Simulation summary

compound  symmetry  system  functional  remark  result  expt.
zinc silicon diphosphide  P3m1, trigonal  -  rVV10  -  formation energy -0.19 eV/atom  ZnSiP2 (I-42d): formation enthalpy -123.9 kJ/mol
CoNi3Al4  P4/mmm  +0.75% biaxial strain in the (001) plane  PET-OMat-S (machine-learned potential)  -  energy relative to the unstrained cell 0.601 meV/atom; mean in-plane stress, positive in tension 1.089 GPa  -
Ba2TaOsO6  P4/mmm, tetragonal  -  DFT-PBEsol  -  density 9.333 g/cm³; mean distance to the nearest neighbour 2.154 Å; lattice constant a 4.055 Å; lattice constant c 8.026 Å; mean distance from the Os site to its 6 nearest neighbours 2.035 Å  -
ordered Hf0.25Ti0.75O2  P-4m2, tetragonal  -  GW (G₀W₀@PBE)  -  computed smallest direct gap 3.878 eV  -
1T-tantalum(IV) selenide  P-3m1, trigonal  +1% (0001) biaxial strain  rev-vdW-DF2  -  lattice constant a 3.504 Å; lattice constant c 6.233 Å; density 8.491 g/cm³; mean distance to the nearest neighbour 2.611 Å; shortest distance from Ta to its first shell of neighbours 2.611 Å; longest distance from Ta to its first shell of neighbours 2.611 Å  unstrained TaSe2 (1T, P-3m1): density 8.569 g/cm³; unstrained TaSe2 (CdI2 type, P-3m1): a = 3.48 Å
Ca3SnI8  P3m1, trigonal  -  rev-vdW-DF2  -  volume 40.3 Å³/atom  -
ordered W0.5Mo0.5Se2  P-6m2, hexagonal  +2.4% (0001) biaxial strain, out-of-plane dimension fixed  PBE+D3(BJ)  doubtful  static dielectric constant 14.1  -
WSb2  Fdd2, orthorhombic  -  DFT-PBE  -  density 10.02 g/cm³; mean distance to the nearest neighbour 2.707 Å; lattice constant a 13.01 Å; lattice constant b 14.09 Å; lattice constant c 6.186 Å; mean distance from the W site to its 6 nearest neighbours 2.763 Å  -
FeCoNi  I4mm, tetragonal  -  DFT-PBEsol  -  density of states within about 0.2 eV of the Fermi level 1.335 states/eV per atom; mean Fermi velocity 1.747 10⁵ m/s; spin polarisation near the Fermi level -76.77 %; largest spin moment on one atom 2.645 μB  -
ordered Si0.5Ge0.5  I-4m2, tetragonal  -  GFN1-xTB (tight binding)  -  bulk modulus 79 GPa  -
CaFCl  P4/nmm, tetragonal  +0.75% (001) biaxial strain  MACE-MPA-0 (machine-learned potential)  -  energy relative to the unstrained cell 0.499 meV/atom; mean in-plane stress, positive in tension 0.599 GPa  -
KFeTi2O6  P4/mmm  -  DFT-PBE  -  density 4.114 g/cm³; mean distance to the nearest neighbour 2.075 Å; lattice constant a 3.883 Å; lattice constant c 7.674 Å; mean distance from the Fe site to its 12 nearest neighbours 2.615 Å  -
Zr2Si3C3Sn2  P3m1, trigonal  -  DFT (LDA)  -  density of states within about 0.2 eV of the Fermi level 0.547 states/eV per atom  -
NaAlSi  P4/nmm, tetragonal  +2.25% (001) biaxial strain  PET-OMat-S (machine-learned potential)  -  volume 21.7 Å³/atom  unstrained NaAlSi (P4/nmm): volume 21.03 Å³/atom (diffraction)
CoPt2Ni  Pmmm  -1.5% biaxial strain in the (100) plane  DFT-PBEsol  -  volume 12.6 Å³/atom  -
Ge5Si11  Pm  +0.5% biaxial strain in the (001) plane  DFT-PBE  -  computed smallest direct gap 0.605 eV  -
ZrSSe  P3m1  -  MACE-MPA-0+D3(BJ) (machine-learned potential)  -  bulk modulus 35 GPa  -
ordered Ga0.5Al0.5N  P3m1, trigonal  +1% strain applied along the [0001] axis  PBE+D3(BJ)  -  hole mass (harmonic mean over directions) 0.607 m_e  -
In5GaTe2Se4  P3m1, trigonal  +3.6% (0001) biaxial strain  PET-OMAD-S+D3(BJ) (machine-learned potential)  -  energy relative to the unstrained cell 15.77 meV/atom; mean in-plane stress, positive in tension 2.355 GPa  -
Ti2CoNiSi2  P21/m, monoclinic  -  DFT (r2SCAN)  doubtful: the average over energy may be far from the value at the Fermi level itself, and can even change the other way  density of states within about 0.4 eV of the Fermi level 0.651 states/eV per atom  -
ordered Ga0.25Al0.75N  Cm, monoclinic  -1.5% (001) biaxial strain  DFT (r2SCAN)  -  hole mass (harmonic mean over directions) 0.695 m_e  -
Co3NiSi4  R3, rhombohedral  uniaxial ε_[1-100] = -4.5%, ε_⊥ = 0  DFT-PBEsol  -  density of states within about 0.2 eV of the Fermi level 0.384 states/eV per atom; uniaxial stress, positive in tension -21.25 GPa  -
ordered Ge0.75Si0.25  R3m, rhombohedral  -2.25% (0001) biaxial strain  WC  doubtful: the gap is so narrow that the bands may be crossed or inverted  computed band gap 0.08 eV  -
Cd2SnSe3  P-3m1, trigonal  -  DFT (LDA)  -  formation energy -0.47 eV/atom  -
Al4Te2SeS  P3, trigonal  -  PET-MAD-S 1.6+D3(BJ) (machine-learned potential)  -  bulk modulus 24 GPa  -
LaRu3Si2  P6/mmm, hexagonal  initial space group P63/mcm  DFT-PBEsol  -  formation energy -0.63 eV/atom  -
La2CH2  I-4m2, tetragonal  -  PET-OMAD-S (machine-learned potential)  -  lowest optical phonon at the zone centre (negative if imaginary) -197.0 cm⁻¹  -
HgPNI2  Amm2, orthorhombic  pressure: 1 GPa  GLLB-SC  doubtful: the k-points may have missed a band edge, or a crossing of bands  mean electron effective mass 0.78 m_e  -
calcite-type FeBO3  R-3c  spins ferromagnetic  rSCAN  doubtful: it includes the strain energy of another functional's geometry  formation energy -2.11 eV/atom  -
zinc tin trioxide  R32, rhombohedral  -  DFT (r2SCAN)  -  computed band gap 1.87 eV  ZnSnO3 (R-3): band gap 3.7 eV (powder, optical absorption)
MnFe  P-6m2, hexagonal  -  MACE-MPA-0 (machine-learned potential)  -  volume 10.4 Å³/atom  -
Ni3O4  Fd-3m  +2.4% shear strain between [001] and [110]  CHGNet 0.3.0 (machine-learned potential)  -  energy relative to the unstrained cell -1.031 meV/atom; shear stress 1.012 GPa  -